DFT results

Calculations on ordered Nb$_{0.5}$Ta$_{0.5}$Mo$_2$ [Cmmm, orthorhombic] (shear strain of +1.5% between the [100] and [001] directions) with DFT (r2SCAN) yield a lowest optical phonon at the zone centre (negative if imaginary) of 161.2 cm⁻¹.
With DFT (PBEsol), we obtain for wurtzite magnesium selenide [P6$_3$mc, hexagonal] an energy of formation of -1.22 eV per atom. When MgSe (phase not stated) is measured, the formation enthalpy is -272.9 kJ/mol.
With hybrid DFT (HSE06), we obtain for SSc$_2$Se$_2$ [Immm, orthorhombic] a computed smallest direct gap of 1.915 eV.
With MACE-MPA-0 (machine-learned potential), we obtain for Ge3Si6C [Cm] (+1.5% uniaxial strain along [001]) an energy relative to the unstrained cell of 1.851 meV/atom and a uniaxial stress, positive in tension of 2.070 GPa.
Calculations on BiCa$_2$I [R$\bar{3}$m, rhombohedral] with optB88-vdW yield a hole mass (harmonic mean over directions) of 0.363 m_e, a shear modulus (Hill average) of 16.17 GPa, a Young's modulus (Hill average) of 40.39 GPa, an elastic constant C11 of 52.77 GPa and an elastic constant C12 of 17.19 GPa.
With Stillinger-Weber (force field), we obtain for Cd$_5$S$_5$SeZn [P3m1, trigonal] a volume of 24.5 Å³ per atom.
Calculations on AlCa$_3$In$_2$ [Cmmm, orthorhombic] with r2SCAN+rVV10 yield a density of states within about 0.2 eV of the Fermi level of 0.394 states/eV per atom.
With MACE-MPA-0 (machine-learned potential), we obtain for La$_4$Se$_3$Sn [I4/mmm, tetragonal] an elastic constant C44 of 19.71 GPa, a Poisson's ratio (Hill average) of 0.273, a longitudinal speed of sound in a polycrystal of 4.070 km/s, a transverse speed of sound in a polycrystal of 2.273 km/s and an elastic Debye temperature of 241.8 K.
Calculations on Ba2AlTaO6 [Fm-3m] (+0.5% uniaxial strain along [001]) with DFT (PBEsol) (remark: without LO-TO splitting) yield a top optical phonon of 780 cm⁻¹.
With PET-OMat-S (machine-learned potential), we obtain for Hf$_3$TaV$_2$ [P4mm, tetragonal] a highest zone-centre vibration of the computed cell of 255.8 cm⁻¹ and an energy of mixing from Ta2V and Hf2V in the P4/nmm structure of 50.40 meV/atom.
Calculations on O$_3$P$_2$Zr$_3$ [Cmcm, orthorhombic] with hybrid DFT (HSE06) (remark: doubtful: it includes the strain energy of another functional's geometry) yield an energy of formation of -2.20 eV per atom.
With revPBE0, we obtain for Li$_2$PSbZn$_2$ [R3m, rhombohedral] a computed smallest direct gap of 1.472 eV.
With r2SCAN+rVV10, we obtain for AgCd$_2$CuGa$_2$Se$_6$ [P1, triclinic] an energy of mixing from AgCdGaSe3 and CuCdGaSe3 in the Cm structure of 5.191 meV/atom.
With rSCAN, we obtain for CrF$_6$Sr [P312, trigonal] (at the lattice parameters of SrMoF$_6$) a net moment of 0.25 μB per atom.
Calculations on Cu$_4$Sc$_3$Si$_2$ [P$\bar{6}$2m, hexagonal] (at the lattice parameters of Sc$_3$Zn$_4$Si$_2$) with DFT-LDA yield a computed band gap of 0.00 eV.
With optB88-vdW, we obtain for CsAgPbF6 [P312] a volume of 22.8 Å³ per atom.
Calculations on Ag$_2$GaLuS$_4$ [I$\bar{4}$, tetragonal] with r2SCAN+D3(BJ)-ATM yield an energy of formation of -1.03 eV per atom.
With DFT (r2SCAN), we obtain for CaZnBi [I4/mmm] an energy of formation of -0.45 eV per atom.
Calculations on KCO2H [Cmcm] with GW (G0W0@r2SCAN) yield a computed smallest direct gap of 8.283 eV.
With DFT-LDA, we obtain for NiAs-type magnesium monosulfide a volume of 17.0 Å³ per atom. As measured, MgS (Fm-3m) has a volume of 17.61 Å³/atom (diffraction).
Calculations on Ca2AuO2Br [R-3m] (-4.5% biaxial strain in the (0001) plane) with DFT (r2SCAN) (remark: without LO-TO splitting) yield a top optical phonon of 613 cm⁻¹.
With DFT (r2SCAN), we obtain for CaF2-type nickel disilicide (under biaxial strain of +3.6% in the (111) plane) a lattice constant a of 5.476 Å, a density of 4.657 g/cm³, a mean distance to the nearest neighbour of 2.321 Å, a shortest distance from Si to its first shell of neighbours of 2.321 Å, a longest distance from Si to its first shell of neighbours of 2.388 Å and a strain normal to the (111) plane of -2.193 %. As measured, unstrained NiSi2 (cubic, Fm-3m) has a density of 4.83 g/cm³ (298 K). As measured, unstrained NiSi2 (fluorite, Fm-3m) has a = 5.39 Å.
With PET-OMAD-S (machine-learned potential), we obtain for IrRhSb$_2$Ti$_2$ [P$\bar{4}$m2, tetragonal] a shear modulus (Hill average) of 46.81 GPa, a Young's modulus (Hill average) of 126.3 GPa, a highest zone-centre vibration of the computed cell of 271.4 cm⁻¹, an energy of mixing from TiRhSb and TiIrSb in the F-43m structure of -0.738 meV/atom, a Poisson's ratio (Hill average) of 0.349 and a longitudinal speed of sound in a polycrystal of 4.659 km/s.
With PBEsol+D3(BJ), we obtain for LiP$_3$Si$_2$ [Imm2, orthorhombic] (shear strain of +2.25% between the [001] and [100] directions) a computed band gap of 0.16 eV.
With DFT (r2SCAN), we obtain for Pd$_2$SnTi [I4/mmm, tetragonal] a resistivity times mean free path, ρλ (mean over directions) of 18.48 10⁻¹⁶ Ω m², a resistivity times mean free path, ρλ (in the basal plane) of 18.98 10⁻¹⁶ Ω m², a resistivity times mean free path, ρλ (along c) of 17.55 10⁻¹⁶ Ω m², a Poisson's ratio (Hill average) of 0.418, a longitudinal speed of sound in a polycrystal of 4.552 km/s and a transverse speed of sound in a polycrystal of 1.704 km/s.
Calculations on Sc2O [I41/amd] with DFT (r2SCAN) yield a resistivity at 300 K of 53.3 μΩ cm.
Calculations on CMgSc$_2$ [R$\bar{3}$m, rhombohedral] with hybrid DFT (HSE06) yield an elastic constant C13 of 13.42 GPa, an elastic constant C33 of 138.3 GPa, an elastic constant C44 of 25.45 GPa, a Poisson's ratio (Hill average) of 0.237, a longitudinal speed of sound in a polycrystal of 6.838 km/s and a transverse speed of sound in a polycrystal of 4.017 km/s.
With hybrid DFT (HSE06), we obtain for Cl$_4$K$_2$Te [I4/mmm, tetragonal] a computed band gap of 3.11 eV.
Calculations on CoP$_4$Ru$_3$Y$_2$ [C222, orthorhombic] with PET-OMat-S (machine-learned potential) yield a shear modulus (Hill average) of 88.17 GPa, a Young's modulus (Hill average) of 222.3 GPa, a highest zone-centre vibration of the computed cell of 404.6 cm⁻¹, an energy of mixing from YCo2P2 and YRu2P2 in the I4/mmm structure of 27.18 meV/atom, a Poisson's ratio (Hill average) of 0.261 and a longitudinal speed of sound in a polycrystal of 6.134 km/s.
Calculations on BiInO$_3$ (bismuth indate) [R$\bar{3}$, rhombohedral] with GW (G0W0@r2SCAN) yield a computed band gap of 2.63 eV.
Calculations on AlCuRu [I4mm, tetragonal] with optB86b-vdW yield a volume of 13.1 Å³ per atom.
Calculations on two-layer pseudowollastonite (monocalcium silicate) [C2/c, monoclinic] (+2.4% uniaxial deformation along [001]) with DFT (PBEsol) yield a static permittivity of 10.7. In experiments on unstrained CaSiO3 (α, C2/c), the static permittivity is 6.82 (ceramic, at microwave frequency).